rhombohedral Bi₂FeAlO₆ (space group R3), Bi-site Pb (site 2 of 2), substitution level 1/6 by PBE => length of lattice vector a 5.526 Å, length of lattice vector c 13.73 Å, average nearest-neighbor distance at the 6-coordinate dopant site 2.568 Å, change in average atomic volume -1.370 %
Hf2Ta3NbC6 (space group P2/m), Pb substituting for Ta (site 1 of 2), 1 in 6 by r2SCAN => length of lattice vector a 5.577 Å, cell parameter along the b axis 3.233 Å, length of lattice vector c 7.947 Å, average nearest-neighbor distance at the 6-coordinate dopant site 2.398 Å, change in average atomic volume 3.489 %
gallium(II) selenide, 2D sheet by PBE => length of lattice vector a 3.817 Å, thickness between the outermost atoms 4.809 Å
monoclinic YGaAl₄N₆ (space group Cm) by PBEsol => length of lattice vector a 11.77 Å, cell parameter along the b axis 3.225 Å, length of lattice vector c 7.606 Å
TaInSe2 (space group P-6m2) by r2SCAN => length of lattice vector a 3.439 Å, length of lattice vector c 9.341 Å
trigonal In₂GaP₃ (space group P3m1) by PBEsol => length of lattice vector a 4.051 Å, length of lattice vector c 9.953 Å, crystal density 4.605 g/cm³, mean nearest-neighbour distance 2.446 Å, minimum interatomic distance 2.352 Å
trigonal TiTaTe₄ (space group P3̄m1) by rev-vdW-DF2 => length of lattice vector a 3.712 Å, length of lattice vector c 13.36 Å
ε-molybdic oxide, O-site N (site 2 of 3), substitution level 1/24 by r2SCAN+rVV10 => length of lattice vector a 3.886 Å, cell parameter along the b axis 3.690 Å, length of lattice vector c 7.106 Å, average nearest-neighbor distance at the 2-coordinate dopant site 1.990 Å, change in average atomic volume 0.366 %
monoclinic HfZrAlN₃ (space group C2) by PBEsol => length of lattice vector a 5.393 Å, cell parameter along the b axis 9.427 Å, length of lattice vector c 3.051 Å, crystal density 8.794 g/cm³, mean nearest-neighbour distance 2.118 Å, mean separation ⟨d⟩ between aluminum and its 6 closest neighbors 2.116 Å
tetragonal ordered Ga₀.₂Al₀.₈P (space group I4̄) by PBE => length of lattice vector a 8.706 Å, length of lattice vector c 5.506 Å, crystal density 2.647 g/cm³, mean nearest-neighbour distance 2.383 Å, minimum interatomic distance 2.382 Å
trigonal GaAl₂PSb₂ (space group P3m1) by PBE => length of lattice vector a 4.228 Å, length of lattice vector c 20.78 Å, crystal density 4.111 g/cm³, mean nearest-neighbour distance 2.535 Å, mean separation ⟨d⟩ between phosphorus and its 4 closest neighbors 2.495 Å
wurtzite InN (space group P63mc) by LDA => length of lattice vector a 3.508 Å, length of lattice vector c 5.670 Å [experiment: a = 3.548, c = 5.703 Å]
hexagonal AuAg (space group P6̄m2) by PBE => length of lattice vector a 2.927 Å, length of lattice vector c 4.847 Å, crystal density 14.08 g/cm³, mean nearest-neighbour distance 2.927 Å, minimum interatomic distance 2.927 Å
tetragonal MgMnGe (space group P4/nmm) by PBE => length of lattice vector a 3.884 Å, length of lattice vector c 6.511 Å [experiment: a = 3.97, c = 6.552 Å (diffraction)]
orthorhombic Cs₂Rb (space group Fmmm) by PBEsol => length of lattice vector a 7.053 Å, cell parameter along the b axis 7.548 Å, length of lattice vector c 22.54 Å
orthorhombic MoPt₂Si₃ (space group Pmc2₁) by PBE => length of lattice vector a 3.507 Å, cell parameter along the b axis 9.252 Å, length of lattice vector c 5.531 Å [experiment: a = 3.484, b = 9.151, c = 5.482 Å (293 K, diffraction, on the paper's own axes)]